Computed values

Crystal & Symmetry & System & Functional & Remark & Result & measured \\
\hline
orthorhombic Ni$_{2}$YLaO$_{6}$ & Pmc2$_{1}$ & - & PBE+U & - & unit-cell parameter a 7.688 Å; lattice constant b 5.362 Å; unit-cell edge length c 5.553 Å & - \\
monoclinic V$_{5}$MoNaO$_{15}$ & Cm & - & PBE+U & - & unit-cell parameter a 16.00 Å; lattice constant b 3.737 Å; unit-cell edge length c 10.29 Å; lattice parameter β (conventional cell) 109.7 ° & - \\
FeNiB2 & I-4m2 & -3.6% biaxial strain in the (001) plane, other dimensions held & DFT-PBE & - & magnetic moment 0.25 μ_B/atom & - \\
Cs2FBr & P4/mbm & - & DFT-PBEsol & - & electron band mass 0.37 m_e & - \\
SiO2 & C2/c & -2.25% biaxial strain in the (001) plane & DFT-PBEsol & - & computed direct band gap 6.158 eV & unstrained SiO2 (P42/mnm): optical gap 8.75 eV (single crystal, 290 K, optical absorption threshold) \\
CoAuGeSi & Pmn21 & -3.6% biaxial strain in the (010) plane & DFT-PBEsol & - & DOS within ~0.2 eV of E$_{F}$ 0.382 states/eV per atom; energy difference ΔE with respect to the unstrained lattice 23.71 meV atom⁻¹; average in-plane stress (tensile positive) -7.240 GPa & - \\
tetragonal TaZr$_{2}$HfN$_{4}$ & P4mm & - & DFT-PBE & - & formation energy -1.53 eV/atom & - \\
monoclinic ordered In$_{0.5}$Ga$_{0.125}$Al$_{0.375}$N & Cm & - & PET-MAD-S 1.6 (machine-learned potential) & - & volume 13.0 Å3/atom & - \\
beta′-ZnAg & - & [111] axis strained uniaxially by +1% & DFT-r2SCAN & - & unit-cell parameter a 3.148 Å; mass density 9.226 g cm⁻³; average distance from each atom to its closest neighbor 2.719 Å; shortest Ag nearest-neighbour distance 2.719 Å; distance from Ag to its farthest first-shell neighbor 2.748 Å; average lateral strain -0.227 % & unstrained ZnAg (β', CsCl type, Pm-3m): a = 3.16 Å (298 K) \\
LaScO3 & C2/m & - & rSCAN & doubtful: it includes the strain energy of another functional's geometry & formation energy -3.79 eV/atom & - \\
TaHgSeS$_{2}$ & - & 2D slab & DFT-PBEsol & - & CBM depth below vacuum 4.45 eV & - \\
orthorhombic FeNi$_{3}$ & Pmmn & - & DFT-PBEsol & - & magnetic moment 1.12 μ_B/atom & FeNi3 (Pm-3m): saturation moment per atom 1.183 μB (magnetic induction) \\
Ga2TeSe & P3m1 & at 2 GPa & HSE06@PBE & - & computed band-gap energy 0.77 eV & GaTe0.5Se0.5 (alloy, monoclinic, C2/m): band gap 1.8 eV (nanostructure, photoluminescence) \\
Ti & Im-3m & - & revPBE & - & DOS within ~0.2 eV of E$_{F}$ 2.396 states/eV per atom; ⟨v$_{F}$⟩ 2.863 10⁵ m/s & - \\
ordered Ga$_{0.5}$Al$_{0.5}$Te & - & 2D slab, +0.8% equibiaxial in-plane strain & DFT-r2SCAN & doubtful & CBM depth below vacuum 3.59 eV & - \\
orthorhombic SbOBr & Pnma & - & PBEsol+D3(BJ) & - & computed direct band gap 2.321 eV & - \\
tetragonal Co$_{2}$IrTi & P4/mmm & under biaxial strain of -1% in the (110) plane & DFT-PBEsol & - & volume 11.9 Å3/atom & - \\
tetragonal SnHfSr$_{2}$O$_{6}$ & P4/m & - & DFT-PBEsol & - & unit-cell parameter a 5.692 Å; unit-cell edge length c 4.132 Å; mass density 7.051 g cm⁻³; average distance from each atom to its closest neighbor 2.168 Å & - \\
orthorhombic Li$_{4}$TeSeO$_{8}$ & Amm2 & under biaxial strain of +3% in the (001) plane & SCAN & - & electron band mass 0.74 m_e & - \\
chalcopyrite ZnGeP$_{2}$ & - & under biaxial strain of -1% in the (001) plane & DFT-r2SCAN & - & unit-cell parameter a 5.388 Å; unit-cell edge length c 10.82 Å; mass density 4.228 g cm⁻³; average distance from each atom to its closest neighbor 2.331 Å; shortest P nearest-neighbour distance 2.325 Å; distance from P to its farthest first-shell neighbor 2.347 Å & unstrained ZnGeP2 (chalcopyrite, I-42d): a = 5.465, c = 10.771 Å, density 4.17 g/cm³ \\
tetragonal ordered Cs$_{0.5}$Rb$_{0.5}$F & P4/mmm & - & DFT-PBEsol & - & volume 24.5 Å3/atom & - \\
orthorhombic ordered W$_{0.5}$Mo$_{0.5}$O$_{3}$ & Cmcm & Cmcm-type order, 100% pairs of dissimilar atoms & revPBE & doubtful: it includes the strain energy of another functional's geometry & energy difference ΔE with respect to the Pmm2 ordered configuration 2.553 meV atom⁻¹ & - \\
ordered GeS$_{0.5}$Se$_{0.5}$ & - & 2D slab & DFT-PBE & - & CBM depth below vacuum 3.26 eV & - \\
orthorhombic ZrO$_{2}$ & Pca2$_{1}$ & under biaxial strain of -1% in the (001) plane & DFT (LDA) & - & energy difference ΔE with respect to the unstrained lattice 3.407 meV atom⁻¹; average in-plane stress (tensile positive) -4.949 GPa & - \\